DFT results

Crystal; Symmetry; Case; Theory; Remark; Result; experimental value
Mn2FeGe; Ama2; -1.5% uniaxial strain along [001]; DFT (PBE); -; "longest distance from Mn to its first shell of neighbours 2.674 Å; mean transverse strain 0.429 %"; -
MoC; P63/mmc; -; SevenNet-l3i5 (machine-learned potential); -; volume 10.5 Å³/atom; -
HfSSe; P3m1; +2% uniaxial strain along [11-20]; HSE06 hybrid DFT; doubtful: the step to a band edge, which was taken from another method's bands, may not hold here; computed band gap 1.27 eV; -
orthorhombic InAl2SbAs2; Imm2, orthorhombic; -; DFT (PBE); -; hole mass (harmonic mean over directions) 0.087 m_e; -
monoclinic InGaS3; C2/m, monoclinic; (001) plane strained biaxially by +1%, remaining dimensions unchanged; DFT (PBEsol); -; mean electron effective mass 0.11 m_e; -
trigonal Nb2Re2S3Se5; P3m1, trigonal; -; DFT (PBEsol); -; density of states within about 0.4 eV of the Fermi level 0.766 states/eV per atom; -
orthorhombic In3Sb2As; C2221, orthorhombic; -; DFT (PBE); -; formation energy -0.15 eV/atom; -
HfTi3VN5; Cm; -; r2SCAN meta-GGA; -; "shortest distance from Hf to its first shell of neighbours 2.133 Å; longest distance from Hf to its first shell of neighbours 2.209 Å"; -
Pt; Fm-3m; -; r2SCAN meta-GGA; -; "density of states within about 0.2 eV of the Fermi level 1.758 states/eV per atom; mean Fermi velocity 4.300 10⁵ m/s; shear modulus (Hill average) 54.91 GPa; Young's modulus (Hill average) 154.4 GPa; elastic constant C11 334.3 GPa; elastic constant C12 244.3 GPa"; shear modulus = 63.7 GPa (single crystal, 300 K, inelastic X-ray scattering), Young's modulus = 171 GPa (298 K, commercially pure), C11 = 347 GPa (cubic, single crystal, 298 K), C12 = 250 GPa (single crystal)
orthorhombic CsAlSeTe; Fmmm, orthorhombic; +3% strain along [010], no Poisson relaxation; PET-MAD-S 1.6 (machine-learned potential); -; "energy relative to the unstrained cell 2.449 meV/atom; uniaxial stress, positive in tension 0.729 GPa"; -
Cu4InGa3O8; P-3m1; +3% biaxial strain in the (0001) plane, other dimensions held; SevenNet-l3i5 (machine-learned potential); -; "energy relative to the unstrained cell 17.76 meV/atom; mean in-plane stress, positive in tension 7.367 GPa"; -
cubic CdV2O6; Fm-3m, cubic; -; HSEsol; -; computed smallest direct gap 0.897 eV; -